Simulation summary

* Ta2V3Fe (R-3m): r2SCAN+rVV10 calculated electronic band gap 0.00 eV
* tetragonal KBO₂ (I4̄2d): DSH calculated electronic band gap 10.41 eV
* monoclinic Cs₂Cd₂SSe₂ (C2/m): RS-DDH calculated electronic band gap 2.88 eV
* cubic Ag₃AsSe₄ (P4̄3m), -2.4% equibiaxial strain in (111): PBEsol calculated electronic band gap 0.00 eV
* Au2GaSb (R-3m): optB88-vdW calculated electronic band gap 0.00 eV
* tetragonal MgScNO (P4/mmm): GLLB-SC calculated electronic band gap 2.55 eV
* Mn3Co (Pm-3m): HSE06 (remark: doubtful) calculated electronic band gap 0.00 eV
* monoclinic ordered LuBr₀.₅Cl₀.₅I₂ (Pm): DD-RSH-CAM+SOC calculated electronic band gap 4.05 eV
* hexagonal YSeF (P6₃mc): PBEsol calculated electronic band gap 2.37 eV
* monoclinic ZrS₃ (P2₁/m), uniaxial [100] strain of +2.25%: r2SCAN+D3(BJ) calculated electronic band gap 1.46 eV; vs experiment: unstrained ZrS3 (P21/m): band gap = 1.91 eV
* cubic Cs₂NaAlF₆ (Fm3̄m): RS-DDH calculated electronic band gap 11.86 eV
* orthorhombic Ta₂O₅ (Pmmn), uniaxial [001] strain of -2%: r2SCAN calculated electronic band gap 2.74 eV; vs experiment: Ta2O5 (phase not stated): band gap = 4.0 eV (n-type)
* monoclinic WAlO₄ (C2/m), +2% equibiaxial strain in (001): r2SCAN calculated electronic band gap 1.36 eV
* trigonal ordered In₀.₅Ga₀.₂₅Al₀.₂₅Sb (P3m1): r2SCAN calculated electronic band gap 0.00 eV
* Ni3Cu (R-3m): optB88-vdW calculated electronic band gap 0.00 eV
* orthorhombic CsMgAgS₂ (Cmme): TASK calculated electronic band gap 3.94 eV